NiCu5Al4 [Cm] was studied in PET-OMat-S (machine-learned potential), where its ΔE_f equals -0.2 eV per atom.
Within PBEsol, Al5In3 [Amm2] is found to have a ΔE_f of 0.2 eV per atom.
Within BEEF-vdW, NbRhAs [Pnma] is found to have a ΔE_f of -0.6 eV per atom.
Within PBEsol, OsInO4 [P21/c] (remark: doubtful) is found to have a ΔE_f of -1.3 eV per atom.
In4Ga3As4Sb3 [R3m] was studied in HSE06, where its ΔE_f equals -0.3 eV per atom.
BiGaO3 [Pmc2_1] was studied in MACE-MPA-0+D3(BJ) (machine-learned potential), where its ΔE_f equals -1.8 eV per atom.
Within r²SCAN+rVV10, Cs5CuBi2 [R-3m] is found to have a ΔE_f of -0.5 eV per atom.
Within r²SCAN+rVV10, ZrPd3 [I4/mmm] (remark: doubtful: it includes the strain energy of another functional's geometry) is found to have a ΔE_f of -0.8 eV per atom. In the lab, ZrPd3 (P63/mmc) shows a formation enthalpy of -338 kJ/mol, or -0.875 eV per atom.
Ir4MgCd2Si [Amm2] was studied in LDA (remark: doubtful: it includes the strain energy of another functional's geometry), where its ΔE_f equals -0.2 eV per atom.
Mg6Cd2Zn4Te3S9 [Pm] was studied in PBEsol, where its ΔE_f equals -0.9 eV per atom.
Within r²SCAN+SOC, Ga3AlN2As2 [Cm] (remark: doubtful: it includes the strain energy of another functional's geometry) is found to have a ΔE_f of -0.3 eV per atom.
Na2Li2ZrO4 [C2/m] was studied in HSE06, where its ΔE_f equals -2.4 eV per atom.
TlIn2WO3F3 [R3] was studied in HSE06, where its ΔE_f equals -1.8 eV per atom.
Within rev-vdW-DF2, In6TeSeF14 [Cm] is found to have a ΔE_f of -2.1 eV per atom.
Within PBEsol, La8Bi2SbAs3Te2 [P-1] is found to have a ΔE_f of -1.4 eV per atom.
GdCuGa3 [I4mm] was studied in r²SCAN (remark: doubtful: it includes the strain energy of another functional's geometry), where its ΔE_f equals -0.5 eV per atom.
CoZnSn [Ama2] was studied in HSE06 (remark: doubtful: it includes the strain energy of another functional's geometry), where its ΔE_f equals 0.2 eV per atom.
K2AgAuTe2 [P-6m2] was studied in MACE-MPA-0 (machine-learned potential), where its ΔE_f equals -0.7 eV per atom.
CuIn2AsTe2 [I-4m2] was studied in PBEsol, where its ΔE_f equals -0.2 eV per atom.
Ca2CoMoO6 [I4/m] was studied in LDA (remark: doubtful: it includes the strain energy of another functional's geometry), where its ΔE_f equals -2.5 eV per atom.
Sc2Al3Ge2 [C2/m] was studied in HSE06 (remark: doubtful: it includes the strain energy of another functional's geometry), where its ΔE_f equals -0.5 eV per atom.
InGa2As2Sb [Imm2] was studied in HSE06 (remark: doubtful: it includes the strain energy of another functional's geometry), where its ΔE_f equals -0.3 eV per atom.
CaGa2B2O7 [R-3c] was studied in r²SCAN, where its ΔE_f equals -2.6 eV per atom.
Within HSE06, VW2Si6 [C222] (remark: doubtful: it includes the strain energy of another functional's geometry) is found to have a ΔE_f of -0.4 eV per atom.
Within r²SCAN+D3(BJ)-ATM, NaBi2NbO6 [P2_1/c] is found to have a ΔE_f of -2.0 eV per atom.
A nanosheet of P2WO8 [P-3m1] (1-layer slab) was studied in r²SCAN (remark: doubtful: it includes the strain energy of another functional's geometry), where its ΔE_f equals -2.1 eV per atom.
Within r²SCAN, Co6Ga5Al [Cmmm] is found to have a ΔE_f of -0.2 eV per atom.
ZrTe2 [R-3m] was studied in LDA (remark: doubtful: it includes the strain energy of another functional's geometry), where its ΔE_f equals -0.8 eV per atom. In the lab, ZrTe2 (P-3m1) shows a formation enthalpy of -294.1 kJ/mol (powder, 298.15 K, fluorine combustion calorimetry).
Be2SnPbSb4 [I-4] was studied in PET-OMAD-S (machine-learned potential), where its ΔE_f equals 0.1 eV per atom.
Within HSE06, Au3Sn3Bi2Sb [P1] (remark: doubtful: it includes the strain energy of another functional's geometry) is found to have a ΔE_f of 0.0 eV per atom.
CaIrGaAl [R3m] was studied in vdW-DF-cx (remark: doubtful: it includes the strain energy of another functional's geometry), where its ΔE_f equals -0.6 eV per atom.
Cs5HF4 [I4/m] was studied in PBEsol, where its ΔE_f equals -2.2 eV per atom.